crystal, symmetry, system, theory, remark, result, experimental value
alpha-titanium trichloride, -, "isolated sheet, number of layers: 2", rev-vdW-DF2, -, cleaving energy 0.24 J m⁻², -
niobium oxide arsenate, #129, -, GGA-PBE, -, enthalpy of formation -1.93 eV/atom, -
RuCoNiCu(100) slab, #119, d_slab = 7.1 Å, GGA-PBE, -, calculated band gap 0.00 eV, -
HfZrGe2O8, #82, -, GGA-PBEsol, -, electron effective mass m* 0.83 m0, -
SnGeHf2O8, #35, "neutral Hf vacancy (site 2 of 2), 24-atom simulation cell, with respect to the elemental phases", MACE-MPA-0 (machine-learned potential), -, formation enthalpy 15.99 eV, -
HfZrN2(010) slab, #12, d_slab = 4.8 Å, GGA-PBE, doubtful: it includes the strain energy of another functional's geometry, surface energy σ 2.79 J m⁻², -
NbW2CrP2, #99, -, PET-OMat-S (machine-learned potential), -, G_H 120.7 GPa; VRH-averaged elastic modulus E 301.7 GPa; elastic constant C11 362.0 GPa; elastic constant C12 132.0 GPa; elastic constant C13 115.2 GPa; elastic constant C33 361.4 GPa, -
Ni2GeSi(010) slab, #11, d_slab = 5.1 Å, GGA-PBE, -, density of states within about 0.2 eV of the Fermi energy 0.543 states/eV per atom, -
TiCrC2, R-3m, "(11-20) surface, 8.8 Å film", optB86b-vdW, doubtful: it includes the strain energy of another functional's geometry, surface energy σ 3.14 J m⁻², -
GeSb2Se2Te2, R3m, -, DFT-LDA, -, enthalpy of formation -0.17 eV/atom, -
InAlN2(010) slab, #26, d_slab = 5.8 Å, HSE06@PBE, -, VBM depth below vacuum 6.06 eV, -
L12 Fe3Ga(111) slab, #221, d_slab = 8.4 Å, GGA-PBE, -, density of states within about 0.2 eV of the Fermi energy 0.886 states/eV per atom; max. atomic spin moment m_s 2.587 μ_B, -
Li2TaNbO6, #146, "Pb-on-Li substitution (site 1 of 2), 1 out of 8", SevenNet-0 (machine-learned potential), -, energy of substitution 3.36 eV, -
InAlCO, P3m1, -, GGA-PBEsol, -, lattice constant a 3.419 Å; c lattice constant 5.401 Å, -
HfSTe, -, "isolated sheet, with +2% equibiaxial strain applied in the sheet plane", HSEsol, -, calculated maximum gap around the Fermi energy 0.659 eV; calculated energy gap between occupied and unoccupied states 0.659 eV, -
HZO, #31, "Sc-on-Zr substitution, 1 out of 4", r2SCAN meta-GGA, -, "lattice constant a 3.227 Å; lattice constant b 9.701 Å; c lattice constant 4.846 Å; ⟨d_NN⟩ (dopant site, 6-fold coordination) 2.119 Å; per-atom volume change ΔV/V_0 -0.012 %", -
PbSbAsO6, P312, -, DFT-LDA, -, hole effective mass (harmonic mean over directions) 0.626 m0; G_H 52.58 GPa; VRH-averaged elastic modulus E 137.0 GPa; highest phonon frequency at q = 0 for the cell used in the calculation 675.7 cm^-1; mixing energy relative to PbAs2O6 and PbSb2O6 in the P-31m structure 14.45 meV per atom; ν_H 0.303, -
SnGe2S6, #5, -, MS2, doubtful: it includes the strain energy of another functional's geometry, enthalpy of formation -0.34 eV/atom, -
InSb, -, "(100) film, about 12 Å thick, with P for the outermost Sb", RPBE, -, electron work function 4.17 eV, -
WMoS2Se2, #6, "isolated sheet, 1-layer", rev-vdW-DF2, -, enthalpy of formation -0.74 eV/atom, -
Li2Ag2Sn2Sb3As, #42, -, GGA-PBE, -, average distance between As and its 6 nearest neighbours 2.711 Å, -
Mg4I3Br5, -, sheet, GGA-PBEsol, doubtful: the cell and its end members may not have kept one structure, mixing energy relative to isostructural MgI2 and MgBr2 sheets 9.620 meV per atom, -
GeSi3, #164, "Ga-on-Ge substitution, 1 out of 8", r2SCAN meta-GGA, -, "lattice constant a 3.861 Å; c lattice constant 12.82 Å; ⟨d_NN⟩ (dopant site, 4-fold coordination) 2.388 Å; per-atom volume change ΔV/V_0 -0.013 %", -
Cd2STe, #156, "Mn-on-Cd substitution (next to 3 S and 1 Te), at a (0001) biaxial strain of +3% (ordered structure's axes), site fraction 1/18", GGA-PBEsol, -, calculated energy gap between occupied and unoccupied states 0.143 eV, -
SiGe, #1, "C-on-Ge substitution (site 4 of 4), 1 out of 16", GGA-PBEsol, -, "lattice constant a 3.873 Å; lattice constant b 6.702 Å; c lattice constant 6.712 Å; ⟨d_NN⟩ (dopant site, 4-fold coordination) 2.012 Å; per-atom volume change ΔV/V_0 -4.214 %", -
BaCaGa4P4, #164, "neutral Ca self-interstitial, 30-site supercell", r²SCAN+SOC, -, density of states within about 0.4 eV of the Fermi energy 0.186 states/eV per atom, -
alpha-PbO2-type germanium dioxide(001) slab, #60, d_slab = 7.3 Å, PBE0@PBE, -, calculated minimum direct energy gap 4.545 eV, "bulk GeO2 (rutile, P42/mnm): band gap 4.68 eV (10 K, optical absorption)"
Nb2WMoSe8, #25, "neutral He interstitial, 24-atom simulation cell, with respect to the elemental phases", DFT-LDA, doubtful: it includes the strain energy of another functional's geometry, formation enthalpy 0.40 eV, -
AuAg(11-20) slab, #166, d_slab = 5.8 Å, GGA-PBE, -, density of states within about 0.2 eV of the Fermi energy 0.292 states/eV per atom, -
beta-AgMgSb, P4/nmm, "(100) surface, 8.9 Å film", GGA-PBE, -, density of states within about 0.2 eV of the Fermi energy 0.184 states/eV per atom, -
wurtzite MgO, P63mc, "Fe substituting for Mg, 1 in 18", PBE+U, -, total magnetic moment per cell 4.074 μ_B; max. atomic spin moment m_s 3.657 μ_B, -
InAl2P3, I-4m2, -, HSE06@PBE, -, calculated band gap 2.25 eV, -